CdZn3S4 (P3m1) (+4.5% shear strain between [0001] and [11-20]) was studied in HSE06@PBE, where its computed minimum direct energy gap equals 2.480 eV. As measured, Cd0.25Zn0.75S (alloy, P63mc) has a band gap of 3.2 eV (film, optical absorption).

orthorhombic potassium rubidium sulfide K₅RbS₆ (Amm2, No. 38) (-4.5% equibiaxial strain in (100), other strain components zero) was studied in HSE06@PBE, where its computed minimum direct energy gap equals 2.755 eV.

orthorhombic lead titanium oxide PbTiO₃ (Amm2, No. 38) ((001) in-plane biaxial strain of +1%) was studied in GGA-PBE, where its computed minimum direct energy gap equals 2.616 eV.

Al3GaS6 (R3) (+0.75% uniaxial strain along [0001]) was studied in GW (G0W0@PBE), where its computed minimum direct energy gap equals 3.032 eV.